First-principles data

Q: What does DFT-PBE give for monoclinic silver(II) oxide (remark: without LO-TO splitting)?
A: The highest-frequency Γ mode without LO–TO splitting is 518 cm^-1.

Q: What does EAM (force field) give for rhombohedral Fe3PtNi4 (R-3m) (biaxial ε_∥ = +0.75%, (0001) plane)?
A: The V/N is 11.4 Å³/atom.

Q: What does GFN1-xTB (tight binding) give for palladium?
A: The isotropic aggregate V_P is 3.866 km s⁻¹, the v_t (polycrystal) is 1.067 km s⁻¹ and the θ_D from the mean sound velocity is 144.3 K.
When it is measured, the longitudinal speed of sound is 4.68 km/s (polycrystal), the transverse speed of sound is 2.005 km/s (cubic, 0 K) and the Debye temperature is 274 K (compiled low-temperature limit).

Task: estimate the rigid-ion Morse (force field) result for orthorhombic TiGe2O6 (C222).
Answer: V/N 17.8 Å³/atom

Q: What does PET-OMat-S (machine-learned potential) give for Pb5Zn3S7Se (P3m1)?
A: The formation energy from the elements is -0.50 eV per atom.

Task: estimate the GFN1-xTB (tight binding) result for trigonal Mo4S4Se3Te (P3m1) (biaxial ε_∥ = +1.5%, (0001) plane) (remark: doubtful: it relaxed to a cell whose proportions differ from the given one's by over 8%).
Answer: V/N 19.4 Å³/atom

Q: What does SevenNet-0 (machine-learned potential) give for orthorhombic TaNbP2 (Imm2) (biaxial ε_∥ = -2.4%, (010) plane)?
A: The lowest Γ-point phonon frequency excluding acoustic modes (imaginary reported as negative) is 112.1 cm^-1.

Q: What does WC give for TiS2 (P-3m1) (+2.25% uniaxial strain along [11-20])?
A: The mean Fermi speed is 3.300 10⁵ m/s.

Q: What does DFT-PBEsol give for tetragonal lutetium niobate (P-4m2)?
A: The unit cell dimension a is 3.526 Å, the D_calc is 8.468 g cm⁻³, the average nearest-neighbor distance is 2.058 Å, the minimum first-shell distance around Nb is 2.001 Å and the longest Nb bond length in the first coordination shell is 2.001 Å.

Q: What does PET-OMAD-S (machine-learned potential) give for rhombohedral Ge3Hf3N8 (R3)?
A: The V/N is 13.2 Å³/atom.

Task: estimate the PET-OMAD-S (machine-learned potential) result for tetragonal GeSb2Se2Te2 (I-4m2).
Answer: formation energy from the elements -0.05 eV per atom

Q: What does MACE-MPA-0 (machine-learned potential) give for tetragonal SrCaRu2O6 (I-42m) (biaxial ε_∥ = -1.5%, (100) plane)?
A: The energy difference ΔE with respect to the unstrained lattice is 3.600 meV atom⁻¹ and the average of the two in-plane principal stresses (tension taken as positive) is -3.194 GPa.

Task: estimate the PET-OMat-S+D3(BJ) (machine-learned potential) result for trigonal In6As5N (P31m) ((0001)-plane biaxial strain: +2.4%, cell clamped out of plane).
Answer: energy difference ΔE with respect to the unstrained lattice 12.50 meV atom⁻¹ and average of the two in-plane principal stresses (tension taken as positive) 3.050 GPa

Task: estimate the r²SCAN+rVV10 result for trigonal Ga3P2As (P3m1) (using the In3P2As cell parameters).
Answer: Hill-averaged shear modulus G_H 35.71 GPa, Young's modulus (Voigt–Reuss–Hill average) 68.94 GPa, elastic stiffness coefficient c11 72.35 GPa, elastic stiffness coefficient c12 -1.14 GPa, elastic stiffness coefficient c13 -5.21 GPa and elastic stiffness coefficient c33 71.89 GPa

Q: What does PET-OMat-S (machine-learned potential) give for Nb3MoN4 (Pmm2) (+1.5% uniaxial strain along [010])?
A: The energy difference ΔE with respect to the unstrained lattice is 4.173 meV atom⁻¹ and the longitudinal stress in uniaxial tension (+) or compression (−) is 8.321 GPa.

Task: estimate the DFT-r2SCAN result for delafossite copper indium oxide (biaxial ε_∥ = +1.5%, (0001) plane).
Answer: energy difference ΔE with respect to the unstrained lattice 3.836 meV atom⁻¹ and average of the two in-plane principal stresses (tension taken as positive) 2.914 GPa

Task: estimate the RPBE result for TiPtSi4 (Amm2).
Answer: D(E) averaged from about 0.2 eV below to about 0.2 eV above E_F 0.510 states/eV per atom

Task: estimate the PBE+D3 result for tetragonal In2PSb (P-4m2).
Answer: V/N 30.2 Å³/atom

Task: estimate the PBE+D3(BJ) result for monoclinic PdNb2S3Se3 (Cm) (+0.8% axial strain in the [010] direction).
Answer: V/N 19.9 Å³/atom

Q: What does vdW-DF-cx give for monoclinic Mo2SSe2Te (P21/m) ((001)-plane biaxial strain: +2.4%, cell clamped out of plane)?
A: The average electron effective mass is 0.71 m_0.

Q: What does PET-OMAD-S (machine-learned potential) give for monoclinic Hf2SiN4 (Pm)?
A: The V/N is 14.3 Å³/atom.

Task: estimate the SCAN result for lanarkite (Pb2SO5).
Answer: average electron effective mass 0.58 m_0

Task: estimate the DFT-PBE result for In2AlP2As (P3m1) (-1.5% biaxial strain in the (0001) plane).
Answer: strain component in the direction normal to (0001) 0.815 %

Task: estimate the DFT-PBEsol result for orthorhombic Au2PbPBi (Amm2).
Answer: formation energy from the elements 0.31 eV per atom

Task: estimate the HSE06@PBE result for orthorhombic calcium orthostannate (Pbam) (-1% axial strain in the [001] direction).
Answer: computed direct gap E_g,dir 4.383 eV
When unstrained Ca2SnO4 (Pbam) is measured, the band gap is 5.05 eV.

Q: What does revPBE give for CuGaSeTe (I212121) (+3% biaxial strain in the (001) plane, other dimensions held)?
A: The energy difference ΔE with respect to the unstrained lattice is 14.42 meV atom⁻¹ and the average of the two in-plane principal stresses (tension taken as positive) is 2.763 GPa.

Q: What does DFT-PBE give for an isolated sheet of HfSeTe (biaxially strained in plane by +4.8%)?
A: The energy difference ΔE with respect to the unstrained lattice is 31.00 meV atom⁻¹ and the average in-plane stress σ_2D (+ tensile, − compressive) is 2.486 N/m.

Q: What does HSE06@PBE give for tetragonal LaBiGa2O6 (P4/mmm) (at 6 GPa)?
A: The computed direct gap E_g,dir is 4.375 eV.

Q: What does DFT-PBEsol give for orthorhombic In3AlSb4 (Pmm2)?
A: The D_calc is 5.372 g cm⁻³, the average nearest-neighbor distance is 2.746 Å, the unit cell dimension a is 4.551 Å, the cell length b is 9.101 Å, the c is 6.407 Å and the average Sb-site bond length (4 nearest neighbors) is 2.784 Å.

Task: estimate the MACE-MPA-0 (machine-learned potential) result for trigonal SnGeTi2O8 (P3) (at 6 GPa).
Answer: V/N 18.4 Å³/atom

Task: estimate the DFT-PBEsol result for Mg3Zn5S7Se (P3m1) (-2% biaxial strain in the (11-20) plane).
Answer: strain component in the direction normal to (11-20) 2.013 %

Task: estimate the SCAN result for baddeleyite-type titanium dioxide (remark: doubtful).
Answer: harmonic average of the effective mass of holes over crystal directions 2.429 m_0
When TiO2 (anatase, I41/amd) is measured, the hole mass is 0.8 m_e.